{"formula": "cadmium telluride", "case": "under uniaxial strain of +2.4% in the [001] direction", "xc": "AM05", "volume [Å³ per atom]": 34.8, "lab value": "unstrained CdTe (F-43m): volume 34.01 Å³/atom (diffraction)"}
{"formula": "polar orthorhombic zirconium dioxide", "case": "under uniaxial strain of -1.6% in the [001] direction", "xc": "r2SCAN+rVV10", "volume [Å³ per atom]": 11.2, "lab value": "unstrained ZrO2 (Pca21): volume 11.28 Å³/atom (diffraction)"}
{"formula": "CsLuTi2O6", "sg": "No. 38", "xc": "DFT-r2SCAN", "volume [Å³ per atom]": 12.8}
{"formula": "AuAsSSe", "sg": "No. 160", "case": "under 3 GPa", "xc": "vdW-DF-cx", "volume [Å³ per atom]": 22.7}
{"formula": "In3AlB2N6", "sg": "No. 8", "xc": "DFT-PBEsol", "volume [Å³ per atom]": 11.5}
{"formula": "In2GaAs2Sb", "sg": "No. 44", "case": "(001) biaxial strain, ε = +1.5%", "xc": "MACE-MPA-0 (machine-learned potential)", "volume [Å³ per atom]": 30.1}
{"formula": "In3GaN2As2", "sg": "P-4m2", "case": "-1% biaxial strain in the (100) plane", "xc": "DFT-PBEsol", "volume [Å³ per atom]": 19.7}
{"formula": "B2 MgLu", "sg": "Pm-3m", "xc": "WC", "volume [Å³ per atom]": 24.7, "lab value": "volume 25.89 Å³/atom (diffraction)"}
{"formula": "γ-GaSe", "sg": "R3m", "case": "+2% biaxial strain in the (0001) plane", "xc": "optB88-vdW", "volume [Å³ per atom]": 26.6, "lab value": "unstrained GaSe (P63/mmc): volume 24.24 Å³/atom (diffraction)"}
{"formula": "germania", "sg": "No. 141", "xc": "SCAN", "volume [Å³ per atom]": 10.4, "lab value": "GeO2 (P42/mnm): volume 9.26 Å³/atom (diffraction)"}
{"formula": "H2MnFeO4", "sg": "No. 26", "xc": "SevenNet-0 (machine-learned potential)", "volume [Å³ per atom]": 8.9}
{"formula": "CdHgTe2", "sg": "R3m", "case": "-0.5% uniaxial strain along [1-100]", "xc": "DFT (LDA)", "volume [Å³ per atom]": 33.7}
{"formula": "Ba2ZrTiO6", "sg": "No. 123", "case": "under uniaxial strain of +1.6% in the [110] direction", "xc": "DFT-r2SCAN", "volume [Å³ per atom]": 14.0}
{"formula": "BaSrZr2O6", "sg": "Cmcm", "xc": "rigid-ion Morse (force field)", "volume [Å³ per atom]": 14.5}
{"formula": "Ca5Mn17Sn8", "sg": "No. 38", "xc": "DFT-PBE", "volume [Å³ per atom]": 19.5}
{"formula": "Pt2RuNiSi4", "sg": "Pm", "case": "at 12 GPa", "xc": "DFT-PBE", "volume [Å³ per atom]": 13.4}